DFT results

ZrIrAgIn (F-43m), on the lattice of ZrIrCuIn
functional: DFT-PBEsol
frequency of the lowest Γ-point optical mode (negative values denote imaginary frequencies): 103.2 cm^-1

Al4CO4 (I-4)
functional: SevenNet-l3i5+D3(BJ) (machine-learned potential)
frequency of the lowest Γ-point optical mode (negative values denote imaginary frequencies): 239.4 cm^-1

tetragonal CuAl (P4/mmm, no. 123)
functional: DFT-HSE06
remark: doubtful: this method may have relaxed the cell to another structure than the given one
frequency of the lowest Γ-point optical mode (negative values denote imaginary frequencies): 224.6 cm^-1

tetragonal SrMg2Ag4 (I4/mmm, no. 139)
functional: PET-OMAD-S (machine-learned potential)
frequency of the lowest Γ-point optical mode (negative values denote imaginary frequencies): 69.85 cm^-1

tetragonal Mg3Cu2In (P4/mmm, no. 123)
functional: DFT-HSE06
frequency of the lowest Γ-point optical mode (negative values denote imaginary frequencies): 58.95 cm^-1

rhombohedral CdHgZn2Te4 (R3m, no. 160)
functional: SOGGA
frequency of the lowest Γ-point optical mode (negative values denote imaginary frequencies): 21.52 cm^-1

Mg2Cd3Se3Te2 (R3m)
functional: DFT-PBEsol
frequency of the lowest Γ-point optical mode (negative values denote imaginary frequencies): 22.05 cm^-1

orthorhombic Sc2AlN3 (Immm, no. 71), at p = 5 GPa
functional: DFT-PBEsol
frequency of the lowest Γ-point optical mode (negative values denote imaginary frequencies): 163.2 cm^-1
mean κ_lat (T = 300 K): 17.68 W/m·K
Tr(κ_L)/3 at 300 K with zero isotopic mass variance: 17.69 W/m·K

tetragonal VGe2 (I4/mmm, no. 139)
functional: SevenNet-0 (machine-learned potential)
frequency of the lowest Γ-point optical mode (negative values denote imaginary frequencies): 118.3 cm^-1

tetragonal RbKLi2Se2 (P4mm, no. 99)
functional: DFT (LDA)
frequency of the lowest Γ-point optical mode (negative values denote imaginary frequencies): 80.70 cm^-1
one-third of the trace of the high-frequency dielectric tensor: 4.262
long-wavelength index of refraction (isotropic average): 2.064
birefringence (n_e − n_o): -0.052

Tl3In2I5 (C2/m)
functional: PET-MAD-S 1.6 (machine-learned potential)
frequency of the lowest Γ-point optical mode (negative values denote imaginary frequencies): 23.47 cm^-1

tetragonal CaMgAu2 (P4/mmm, no. 123)
functional: AM05
frequency of the lowest Γ-point optical mode (negative values denote imaginary frequencies): 67.33 cm^-1

rhombohedral CsRbHCl (R3m, no. 160)
functional: DFT (LDA)
frequency of the lowest Γ-point optical mode (negative values denote imaginary frequencies): 58.22 cm^-1

cubic Nd3SrN (Pm-3m, no. 221)
functional: MACE-MPA-0 (machine-learned potential)
frequency of the lowest Γ-point optical mode (negative values denote imaginary frequencies): 22.75 cm^-1

rhombohedral MgHg6Te7 (R3m, no. 160), +0.8% uniaxial strain parallel to [0001]
functional: PET-MAD-S 1.6+D3(BJ) (machine-learned potential)
frequency of the lowest Γ-point optical mode (negative values denote imaginary frequencies): 12.12 cm^-1

tetragonal GaAl2N3 (I-4m2, no. 119), +1.6% uniaxial strain parallel to [100]
functional: DFT-PBEsol
frequency of the lowest Γ-point optical mode (negative values denote imaginary frequencies): 212.3 cm^-1
mean κ_lat (T = 300 K): 111.2 W/m·K
300 K lattice thermal conductivity (LTC) transverse to the c axis: 130.8 W/m·K
Tr(κ_L)/3 at 300 K with zero isotopic mass variance: 116.0 W/m·K

monoclinic CsRbH4N2 (Pm, no. 6)
functional: DFT-r2SCAN
frequency of the lowest Γ-point optical mode (negative values denote imaginary frequencies): 37.20 cm^-1
one-third of the trace of the high-frequency dielectric tensor: 2.669
long-wavelength index of refraction (isotropic average): 1.634

trigonal ZrSn2S4Se2 (P3m1, no. 156), +3% strain along the [11-20] axis, no transverse cell relaxation
functional: rVV10
frequency of the lowest Γ-point optical mode (negative values denote imaginary frequencies): 19.57 cm^-1

tetragonal RuO4 (I-42m, no. 121), at p = 3 GPa
functional: DFT (LDA)
frequency of the lowest Γ-point optical mode (negative values denote imaginary frequencies): 141.4 cm^-1

monoclinic Ni4MgSb (C2/m, no. 12), fixed Ni4ZnSb cell
functional: MACE-MPA-0 (machine-learned potential)
frequency of the lowest Γ-point optical mode (negative values denote imaginary frequencies): -27.68 cm^-1

monoclinic NaO3 (P21, no. 4), at p = 5 GPa
functional: DFT-HSE06
remark: doubtful: the cell's symmetry or starting geometry may have kept it from a lower structure
frequency of the lowest Γ-point optical mode (negative values denote imaginary frequencies): 81.04 cm^-1

Ca4H6BrCl (C2/m)
functional: DFT-r2SCAN
frequency of the lowest Γ-point optical mode (negative values denote imaginary frequencies): 98.52 cm^-1
one-third of the trace of the high-frequency dielectric tensor: 4.276
long-wavelength index of refraction (isotropic average): 2.068

tetragonal In5P2AsSb2 (I-4m2, no. 119)
functional: GAM
frequency of the lowest Γ-point optical mode (negative values denote imaginary frequencies): 37.74 cm^-1

TeBiBr (P3m1)
functional: rev-vdW-DF2
frequency of the lowest Γ-point optical mode (negative values denote imaginary frequencies): 71.97 cm^-1
mean κ_lat (T = 300 K): 2.070 W/m·K
300 K lattice thermal conductivity (LTC) transverse to the c axis: 2.721 W/m·K
lattice thermal conductivity κ_L along c at 300 K: 0.769 W/m·K
Tr(κ_L)/3 at 300 K with zero isotopic mass variance: 2.084 W/m·K
measured: thermal conductivity = 1.3 W/(m K) (295 K, less the electrons' part, experimental lattice part)